Simulation summary

monoclinic Li2NiTiS4 [P2/m, #10] | PET-OMat-S (machine-learned potential) | minimum optical phonon frequency ω_min at the Γ point (imaginary modes negative): -77.62 cm^-1
hexagonal ZrCl3 [P63/mcm, #193] | PBE+D3(BJ) | volume per atom: 26.1 A^3/atom [experiment: ZrCl3 (C2/m): volume 40.84 Å³/atom (diffraction)]
tetragonal Fe2Co3Ni3 [P-4m2, #115] | PBE | N(E) within ~0.2 eV of EF: 0.759 states/eV per atom | spin polarisation near the Fermi level: -59.36 % | highest spin moment of any atom: 2.749 μ_B
face-centered cubic Ru | PBE | compression modulus: 306 GPa [experiment: Ru (hcp, P63/mmc): bulk modulus 320.8 GPa]
Ag2CO3 [P-1], on the lattice of Na2CO3 | HSE06@PBE | theoretical energy band gap: 2.22 eV [experiment: unstrained Ag2CO3 (monoclinic, P21/m): band gap 2.5 eV]
Hf3ZrO8 [P-42m], +2% biaxial strain in the (001) plane, other dimensions held | HSE06@PBE | theoretical energy band gap: 6.07 eV
tetragonal Pb2ZrTiO6 [P4mm, #99] | revTPSS | formation energy from the elements: -2.41 eV per atom
hexagonal ScFe6Ge6 [P6/mmm, #191], applied [1-100]–[11-20] shear of +0.75% | PET-OMat-S (machine-learned potential) | E_strained − E_unstrained: 0.153 meV atom⁻¹ | shear stress: 0.499 GPa
tetragonal ordered InP0.5As0.5 [P-4m2, #115], +1.6% (110) biaxial strain, out-of-plane dimension fixed | PBEsol (remark: without LO-TO splitting) | top zone-centre optical mode: 284 cm^-1
4H-Au | PET-OMat-S (machine-learned potential) (remark: without LO-TO splitting) | top zone-centre optical mode: 135 cm^-1
CsCl-type TiRu | PBE | N(E) within ~0.2 eV of EF: 0.274 states/eV per atom | shear modulus (VRH average): 108.1 GPa | polycrystalline Young's modulus (Hill): 277.8 GPa | elastic stiffness coefficient c11: 412.8 GPa | elastic stiffness coefficient c12: 116.0 GPa | elastic stiffness coefficient c44: 87.30 GPa
rhombohedral Co3Cu3Al2 [R-3m, #166] | PBE (remark: doubtful: it includes the strain energy of another functional's geometry) | formation energy from the elements: -0.11 eV per atom
In2Al2AsPSb2 [Pmm2], -4.5% uniaxial strain along [100], other dimensions held | PBE0 (remark: doubtful: the run may have ended in a false, metastable or unconverged electronic or spin state) | theoretical smallest direct gap: 0.330 eV
monoclinic MnPS3 [C2/m, #12] | TASK | highest spin moment of any atom: 4.418 μ_B [experiment: ordered moment 4.43 μB (for Mn, by neutron diffraction)]
monoclinic Hf2ZrSiO8 [Cm, #8] | PBE | distance from silicon to the closest atom in its first coordination shell: 1.695 Å | longest Si–neighbour distance in the first coordination sphere: 1.842 Å
trigonal In2AlN3 [P-3m1, #164], +2.4% strain along [11-20], no Poisson relaxation | HSE06@PBE | theoretical energy band gap: 1.70 eV
tetragonal ordered Si0.5Sn0.5 [I-4m2, #119], pressurized to 4 GPa | r2SCAN | volumetric strain: -4.927 %
tetragonal LaPd2Ge2 [I4/mmm, #139], -3% [001] uniaxial strain | PBEsol | N(E) within ~0.2 eV of EF: 0.508 states/eV per atom | E_strained − E_unstrained: 5.486 meV atom⁻¹ | stress along the uniaxial loading direction (positive for tension): -2.918 GPa
orthorhombic TiGeSi2O8 [Immm, #71] | r2SCAN | average electron effective mass: 1.15 mₑ
rhombohedral ZnSnO3 [R32, #155] | rigid-ion Morse (force field) | compression modulus: 160 GPa
hexagonal Au2HgSn [P-6m2, #187], pressurized to 0.5 GPa | LDA | lattice parameter a: 4.246 Å | c-axis length: 16.59 Å | density ρ: 13.71 g/cc | mean NN distance: 2.782 Å | distance from mercury to the closest atom in its first coordination shell: 2.804 Å | longest Hg–neighbour distance in the first coordination sphere: 2.811 Å
orthorhombic MnFeNi2P2 [Pmn21, #31], +1% [100] uniaxial strain | PBE | longest Mn–neighbour distance in the first coordination sphere: 2.389 Å | mean lateral strain ε_lat: -0.349 %
orthorhombic W2MoReS8 [Pmm2, #25] | GFN1-xTB (tight binding) (remark: doubtful: it relaxed to a cell whose proportions differ from the given one's by over 8%; without LO-TO splitting) | top zone-centre optical mode: 439 cm^-1
SnSi2O6 [C2], on the lattice of Si2GeO6 | mBJ | theoretical energy band gap: 5.50 eV
rhombohedral SnC [R3m, #160], +1.5% (0001) biaxial strain | r2SCAN (remark: doubtful: it includes the strain energy of another functional's geometry) | E_strained − E_unstrained: 14.66 meV atom⁻¹
rhombohedral MgLa2VO6 [R-3, #148] | PBE+U | formation energy from the elements: -3.38 eV per atom
trigonal ordered In0.75Ga0.25Se [P3m1, #156], -2% (0001) biaxial strain | PET-OMat-S+D3(BJ) (machine-learned potential) (remark: without LO-TO splitting) | top zone-centre optical mode: 262 cm^-1
Ge5Si [Imm2], -3% uniaxial strain along [100], other dimensions held | LDA | minimum optical phonon frequency ω_min at the Γ point (imaginary modes negative): 79.79 cm^-1
PbTiBr6, sheet, +3.2% uniaxial strain along a shortest lattice vector | PBEsol | EA: 5.25 eV
cubic Li2Pb [Fm-3m, #225] | RPBE | ⟨vF⟩: 6.689 10⁵ m/s
TiSn2S3Se3, nanosheet, uniaxially strained by +1% along a shortest lattice vector, transverse dimensions unchanged | SCAN (remark: doubtful) | VBM depth below vacuum: 6.43 eV
monoclinic Ni3Al4 [C2/m, #12] | PBEsol | formation energy from the elements: -0.41 eV per atom